Calculated properties

Q: What does r2SCAN give for VRuAu2 (P4/mmm) (remark: doubtful)?
A: The theoretical band gap is 0.00 eV.

Task: estimate the PBEsol+DMFT result for MgRhSb (F-43m).
Answer: long-time d-shell moment in the paramagnet (maximum over sites) 0.036 μ_B, highest instantaneous on-site magnetic moment of the d electrons 1.049 μ_B and quasiparticle mass enhancement 1/Z 1.068

Q: What does SevenNet-0 (machine-learned potential) give for Mg4CuAg3Al4 (P2/m)?
A: The K0 is 71 GPa.

Q: What does r2SCAN give for TiPSe (Immm)?
A: The mass per unit volume is 5.246 g/cm³, the mean nearest-neighbour (NN) spacing is 2.506 Å, the a is 3.401 Å, the b is 4.851 Å, the lattice parameter c is 12.11 Å and the mean Ti-site bond distance (CN = 8) is 2.618 Å.

As measured, W (Im-3m) has a volume of 15.85 Å³/atom (298 K, diffraction).
Q: What does WC give for alpha-tungsten?
A: The atomic volume is 15.8 Å3/atom.

Q: What does PBEsol give for LaPbSOCl (Pm)?
A: The atomic volume is 25.2 Å3/atom.

Q: What does r2SCAN give for Ni3Ag2Bi (P-6m2)?
A: The ΔHf is 0.28 eV per atom.

Q: What does r2SCAN give for cubic perovskite strontium metasilicate (ε_[110] = +1.5%, uniaxial)?
A: The E_strain is 2.681 meV per atom and the longitudinal stress in uniaxial tension (+) or compression (−) is 5.870 GPa.

Task: estimate the LDA result for V2MoTe6 (C2/m) (ε_[010] = -2.25%, uniaxial).
Answer: N(E) within ~0.2 eV of EF 0.516 states/eV per atom, E_strain 4.675 meV per atom and longitudinal stress in uniaxial tension (+) or compression (−) -2.457 GPa

Task: estimate the PBEsol result for zinc hexafluorozirconate (R-3) (ε_[0001] = +0.8%, uniaxial).
Answer: frequency of the lowest Γ-point optical mode (negative values denote imaginary frequencies) 21.89 cm⁻¹, relative permittivity εr (electronic contribution, averaged over directions) 2.232, long-wavelength index of refraction (isotropic average) 1.494 and ne − no 0.004

Task: estimate the r2SCAN result for Cu3Ni (I4/mmm) (on the lattice of Cu3Al).
Answer: N(E) within ~0.2 eV of EF 0.504 states/eV per atom, average band velocity magnitude at EF 5.136 10⁵ m/s, maximum site-projected spin moment 0.000 μ_B, polarization-averaged intraband plasma energy 5.888 eV, intraband plasma frequency ωp (E ∥ ab) 5.786 eV and c-axis Drude plasma frequency 6.087 eV

Q: What does LDA give for Ba2SrO3 (P-3m1)?
A: The theoretical minimum direct band gap is 2.105 eV.